{"compound": "Cs3Rb2CuSb2", "space_group": "R-3m", "method": "r²SCAN+D3(BJ)-ATM", "cell volume per atom [A^3/atom]": 41.2}
{"compound": "Pt4InGa3Ge4", "space_group": "P-43m", "method": "mBEEF", "cell volume per atom [A^3/atom]": 17.7}
{"compound": "SrCa2Te3", "space_group": "P-3m1", "method": "MACE-MPA-0+D3(BJ) (machine-learned potential)", "cell volume per atom [A^3/atom]": 32.8}
{"compound": "In2BSb3", "space_group": "P3m1", "method": "r²SCAN+SOC", "cell volume per atom [A^3/atom]": 29.4}
{"compound": "Al4B2N4AsP", "space_group": "Cm", "method": "r²SCAN", "cell volume per atom [A^3/atom]": 11.4}
{"compound": "MgGeSb2", "space_group": "I-42d", "method": "SevenNet-l3i5 (machine-learned potential)", "cell volume per atom [A^3/atom]": 32.9}
{"compound": "Nb3Ru2Mo", "space_group": "Amm2", "method": "r²SCAN+D3(BJ)", "cell volume per atom [A^3/atom]": 15.8}
{"compound": "zinc blende cadmium selenide", "space_group": "F-43m", "measured": "CdSe (P63mc): volume 28.05 Å³/atom (diffraction)", "method": "WC", "cell volume per atom [A^3/atom]": 28.1}
{"compound": "YCu2As2", "space_group": "P-3m1", "method": "AM05", "cell volume per atom [A^3/atom]": 18.1}
{"compound": "IrCu3", "space_group": "P-6m2", "method": "mBEEF", "cell volume per atom [A^3/atom]": 12.2}
{"compound": "zinc bromide", "space_group": "P-3m1", "measured": "ZnBr2 (I41/acd): volume 29.42 Å³/atom (diffraction)", "method": "PET-MAD-S 1.6+D3(BJ) (machine-learned potential)", "cell volume per atom [A^3/atom]": 25.0}
{"compound": "LaYAuZn", "space_group": "F-43m", "method": "SOGGA", "cell volume per atom [A^3/atom]": 23.7}
{"compound": "ordered AgCl0.75Br0.25", "space_group": "I-42m", "system": "-1.5% strain applied along the [001] axis", "method": "MACE-MPA-0 (machine-learned potential)", "cell volume per atom [A^3/atom]": 29.0}
{"compound": "ordered Ge0.5Si0.5O2", "space_group": "I-4", "method": "HSE06", "cell volume per atom [A^3/atom]": 15.7}
{"compound": "Cd3N", "space_group": "P-6m2", "method": "PBEsol", "cell volume per atom [A^3/atom]": 17.3}
{"compound": "CaYZn4", "space_group": "Immm", "method": "r²SCAN", "cell volume per atom [A^3/atom]": 20.6}
{"compound": "Be2Hg2ZnS5", "space_group": "I-4m2", "system": "-3.6% strain applied along the [110] axis", "method": "LDA", "cell volume per atom [A^3/atom]": 18.5}
{"compound": "Zr3Nb3Ir2", "space_group": "Pmm2", "method": "r²SCAN", "cell volume per atom [A^3/atom]": 18.3}
{"compound": "SrCu2O3", "space_group": "Cmmm", "method": "r²SCAN", "cell volume per atom [A^3/atom]": 13.2}
{"compound": "Cs2Cu2Cl2IBr", "space_group": "Amm2", "method": "MACE-MPA-0 (machine-learned potential)", "cell volume per atom [A^3/atom]": 33.6}
{"compound": "ZrTiPd", "space_group": "P4/mmm", "method": "optB86b-vdW", "cell volume per atom [A^3/atom]": 17.8}
{"compound": "Ga2AlP2As", "space_group": "Cm", "method": "GFN1-xTB (tight binding)", "cell volume per atom [A^3/atom]": 22.4}
{"compound": "Cs2NaZnF6", "space_group": "Fm-3m", "system": "at a pressure of 16 GPa", "method": "HSEsol", "cell volume per atom [A^3/atom]": 13.0}
{"compound": "Sc2TiN3", "space_group": "Immm", "method": "rMS-RPBEl", "cell volume per atom [A^3/atom]": 10.9}
{"compound": "HfTaV2Ge2", "space_group": "P4mm", "method": "r²SCAN", "cell volume per atom [A^3/atom]": 15.7}
{"compound": "Ba3Pb3Sr2Ta4O18", "space_group": "P-6", "method": "PBEsol", "cell volume per atom [A^3/atom]": 16.0}
{"compound": "CsRb2ReO4", "space_group": "I-4", "method": "PBEsol", "cell volume per atom [A^3/atom]": 21.7}
{"compound": "RuAu3", "space_group": "Pm-3m", "method": "PBEsol", "cell volume per atom [A^3/atom]": 16.1}
{"compound": "MgYAu2Cd2", "space_group": "P-3m1", "system": "+1% (0001) biaxial strain", "method": "HSE12", "cell volume per atom [A^3/atom]": 21.7}
{"compound": "In2GaAlP3Bi", "space_group": "Cm", "method": "HSE06", "cell volume per atom [A^3/atom]": 25.5}
{"compound": "ordered AlAs0.5Sb0.5", "space_group": "P4/nmm", "method": "r²SCAN", "cell volume per atom [A^3/atom]": 21.4}
{"compound": "2H-molybdenum ditelluride", "space_group": "P63/mmc", "measured": "volume 24.96 Å³/atom (diffraction)", "method": "rev-vdW-DF2", "cell volume per atom [A^3/atom]": 25.5}